{"formula": "BaPtSn intermetallic", "sg": "P213, No. 198", "xc": "HSE06", "theoretical band-gap energy [eV]": 0.00}
{"formula": "H2MnNNa3", "sg": "P4/nmm, No. 129", "xc": "r2SCAN+rVV10", "theoretical band-gap energy [eV]": 0.20}
{"formula": "KF", "sg": "Pm-3m", "xc": "HSE06", "theoretical band-gap energy [eV]": 8.92, "expt.": "KF (NaCl structure, Fm-3m): band gap 11.0 eV (approximate value)"}
{"formula": "nickel manganese sulfide (NiMnS2)", "sg": "R3m, No. 160", "xc": "r2SCAN", "theoretical band-gap energy [eV]": 0.00}
{"formula": "lutetium uranium oxide (LuUO4)", "sg": "I41/amd, No. 141", "xc": "r2SCAN", "theoretical band-gap energy [eV]": 0.59}
{"formula": "Cs19K5Sn24", "sg": "F-43m", "xc": "HSE06", "theoretical band-gap energy [eV]": 1.02}
{"formula": "cesium nickel tin fluoride (Cs2NiSnF6)", "sg": "Fm-3m, No. 225", "xc": "r2SCAN+U", "theoretical band-gap energy [eV]": 3.65}
{"formula": "barium aluminum uranium oxide (Ba2AlUO6)", "sg": "Fm-3m, No. 225", "xc": "HSE06", "theoretical band-gap energy [eV]": 4.19}
{"formula": "arsenopyrite-type RuSbTe", "xc": "HSE06", "theoretical band-gap energy [eV]": 1.09, "expt.": "band gap 0.5 eV"}
{"formula": "TlSbTe2", "sg": "R-3m", "xc": "HSE06", "theoretical band-gap energy [eV]": 0.42}
{"formula": "wurtzite-stannite Cu2S4SiZn", "xc": "r2SCANh", "theoretical band-gap energy [eV]": 2.53, "expt.": "band gap 2.94 eV (orthorhombic, wurtzite-derived)"}
{"formula": "Li2HgSe2", "sg": "P3m1", "xc": "r2SCAN+rVV10", "theoretical band-gap energy [eV]": 0.80}
{"formula": "rubidium osmium chloride (RbOsCl6)", "sg": "R-3, No. 148", "xc": "r2SCANh", "theoretical band-gap energy [eV]": 2.17}
{"formula": "CsAlF3", "sg": "Fm-3m", "xc": "DD-r2SCANH with spin-orbit coupling", "theoretical band-gap energy [eV]": 6.83}
{"formula": "cadmium cobalt manganese selenide (CdCoMnSe4)", "sg": "Imma, No. 74", "xc": "r2SCAN", "theoretical band-gap energy [eV]": 0.00}
{"formula": "zinc rhenium oxide (ZnRe2O8)", "sg": "P-3m1, No. 164", "xc": "HSE06", "theoretical band-gap energy [eV]": 5.45}
{"formula": "CrO7P2", "sg": "P21, No. 4", "xc": "r2SCAN", "theoretical band-gap energy [eV]": 0.47}
{"formula": "barium strontium lead oxide (Ba2SrPb2O7)", "sg": "Cmc21, No. 36", "xc": "DD-r2SCANH with spin-orbit coupling", "theoretical band-gap energy [eV]": 2.42}
{"formula": "KNaFeO(PO4)", "sg": "P21/m", "xc": "r2SCAN", "theoretical band-gap energy [eV]": 2.69}
{"formula": "CoK3O4", "sg": "Pmmm, No. 47", "xc": "HSE06", "theoretical band-gap energy [eV]": 1.26}
{"formula": "magnesium platinum oxide (MgPt3O6)", "sg": "Cmmm, No. 65", "xc": "HSE06", "theoretical band-gap energy [eV]": 1.33}
{"formula": "hafnium zirconium oxide (HfZrO4)", "sg": "P21, No. 4", "xc": "HSE06", "theoretical band-gap energy [eV]": 5.74}
{"formula": "copper aluminum sulfide (CuAlS2)", "sg": "Pnma, No. 62", "xc": "PBE", "theoretical band-gap energy [eV]": 1.68, "expt.": "CuAlS2 (I-42d): band gap 3.5 eV (optical absorption and thermoreflectance)"}
{"formula": "YSc3 intermetallic", "sg": "P63/mmc, No. 194", "xc": "PBE", "theoretical band-gap energy [eV]": 0.00}